DFT results

At the HSE06 hybrid DFT level, BeZn4S3Te2 in R3m, no. 160 (ε_biax = -1% in the (10-10) plane) shows a computed minimum direct band gap of 1.375 eV, an E_strain of 1.568 meV per atom and an average in-plane normal stress (+ tensile, − compressive) of -1.138 GPa. At the HSE06 hybrid DFT level, Pb4S2SeTe in Cm, no. 8 shows a computed minimum direct band gap of 0.966 eV. At the HSE06 hybrid DFT level, NaAlSe2 in C2/c (+1.6% biaxial strain in the (001) plane, other dimensions held) shows a computed minimum direct band gap of 3.551 eV. At the HSE06 hybrid DFT level, AlGeO3 in P-31m, no. 162 shows a computed minimum direct band gap of 5.043 eV. At the DFT-LDA level, Ag2CdSiS4 in I-42m, no. 121 shows a computed minimum direct band gap of 0.904 eV. Experiment gives Ag2CdSiS4 (Pmn21) a band gap of 2.56 eV (powder, diffuse reflectance). According to HISS, YLuPSbO8 in I-4m2, no. 119 has a computed minimum direct band gap of 5.816 eV. At the GW (G0W0 from r2SCAN) level, C40 CrSi2 in P6222 (at 5 GPa) shows a computed minimum direct band gap of 0.843 eV. Experimentally, CrSi2 (P6222) at ambient pressure has a smallest direct gap of 0.67 eV (optical absorption). According to HSE06 hybrid DFT, RaSrSeTe in R3m, no. 160 has a computed minimum direct band gap of 3.052 eV and an orientationally averaged effective hole mass (harmonic average) of 0.458 m_e.